rev-vdW-DF2 predicts that In<sub>2</sub>Mg<sub>2</sub>S<sub>3</sub>Te<sub>2</sub> (P-3m1) has a hole mass (harmonic mean over directions) of 0.251 m_e. r²SCAN predicts that AlIn<sub>4</sub>P<sub>2</sub>Sb<sub>3</sub> (C2) (+1.8% shear strain between [001] and [010]) has a mean electron mass of 0.05 m_e. r²SCAN+D3(BJ) predicts that Sn<sub>2</sub>As<sub>2</sub>Se<sub>5</sub> (P-3m1) has a volume of 24.5 Å³/atom. rev-vdW-DF2 predicts that Sc<sub>4</sub>Bi<sub>4</sub>Se<sub>8</sub>TeS<sub>3</sub> (Pm) has a hole mass (harmonic mean over directions) of 0.552 m_e. r²SCAN predicts that Sn<sub>3</sub>In<sub>2</sub>Pd<sub>3</sub> (R-3m) (at 20 GPa) has a change in volume of -15.13 %. MS-PBEl predicts that Ga<sub>6</sub>N<sub>3</sub>P<sub>2</sub>As (Pmm2) has a density of states within about 0.4 eV of the Fermi level of 0.057 states/eV per atom. LDA gives Zr3Ir2PdAl3 (P-62m) (remark: doubtful: it includes the strain energy of another functional's geometry) an energy of formation of -0.90 eV/atom. PET-OMat-S (machine-learned potential) gives Al<sub>4</sub>Mn<sub>3</sub>PdY<sub>2</sub> (P-4m2) (remark: doubtful: it relaxed to a cell whose proportions differ from the given one's by over 8%) a lowest optical phonon at the zone centre (negative if imaginary) of 78.36 cm⁻¹. r²SCAN gives dizirconium silicide (Zr<sub>2</sub>Si) (I4/mcm) a lattice constant a of 6.628 Å, a lattice constant c of 5.298 Å, a density of 6.008 g/cm³ and a mean distance to the nearest neighbour of 2.768 Å. Experimentally, it has a = 6.609, c = 5.298 Å (C16) and a density of 6 g/cm³ (C16). r²SCAN gives SrCu2SiTe4 (I222) a reflectance at 589 nm of 31.02 %, a refractive index at 589 nm of 3.431, an extinction coefficient at 589 nm of 0.512, a refractive index at 193 nm of 1.533 and an extinction coefficient at 193 nm of 2.121. HSE12s gives wurtzite beryllium oxide (P6<sub>3</sub>mc) (-3.6% uniaxial strain along [1-100]) a theoretical smallest direct gap of 10.13 eV. Measurements on unstrained BeO (wurtzite, P63mc) find a band gap of 10.6 eV. BLYP gives InCuHf (P-62m) (+1.5% biaxial strain in the (0001) plane) a theoretical band gap of 0.00 eV. rVV10 gives C<sub>13</sub>H<sub>10</sub>N<sub>4</sub>Te<sub>5</sub> (C2) (+1.5% biaxial strain in the (010) plane, other dimensions held) a theoretical band gap of 1.10 eV. r²SCAN predicts that HfCdF<sub>6</sub> (P4/mmm) (-2.25% biaxial strain in the (001) plane, other dimensions held) has a refractive index at 193 nm of 1.659 and an extinction coefficient at 193 nm of 0.147. r²SCAN+D3(BJ) gives C<sub>5</sub>H<sub>13</sub>Cl<sub>3</sub>N<sub>2</sub>Zn (P2<sub>1</sub>) (remark: doubtful: the cell isn't fully relaxed) a hole mass (harmonic mean over directions) of 3.652 m_e. HSE gives NbHfS<sub>4</sub> (P-3m1) a density of states within about 0.4 eV of the Fermi level of 0.285 states/eV per atom. mBJ predicts that Ir2BiAsS2 (P2_1) has a hole mass (harmonic mean over directions) of 0.512 m_e. MS-PBEl predicts that TiS (P63/mmc) has a density of states within about 0.2 eV of the Fermi level of 0.537 states/eV per atom and a mean Fermi velocity of 2.802 10⁵ m/s. SevenNet-0 (machine-learned potential) predicts that GaAlCd<sub>2</sub>Ti<sub>2</sub>Hf<sub>2</sub> (Pmm2) has a lowest optical phonon at the zone centre (negative if imaginary) of 36.83 cm⁻¹. TASK predicts that C<sub>8</sub>H<sub>7</sub>BrSe<sub>2</sub> (P-1) has a mean electron mass of 2.98 m_e. PET-OMAD-S (machine-learned potential) gives ordered TiSi<sub>0.75</sub>Ge<sub>0.25</sub> (P2/m) (+4.5% uniaxial strain along [100], other dimensions held) an energy relative to the unstrained cell of 8.866 meV/atom and a uniaxial stress, positive in tension of 4.554 GPa. Hartree-Fock gives TiAlO3 (R3m) a largest spin moment on one atom of 0.930 μB and a median energy of the optical transitions of 22.06 eV. SevenNet-l3i5 (machine-learned potential) predicts that Pd<sub>2</sub>Ru<sub>3</sub>Sc<sub>6</sub> (Immm) has an energy of formation of -0.66 eV/atom. PET-MAD-S 1.6 (machine-learned potential) predicts that Ga<sub>8</sub>Si<sub>3</sub>GeO<sub>4</sub> (C2) (+1.5% biaxial strain in the (100) plane) has an energy relative to the unstrained cell of 2.515 meV/atom and a mean in-plane stress, positive in tension of 1.588 GPa.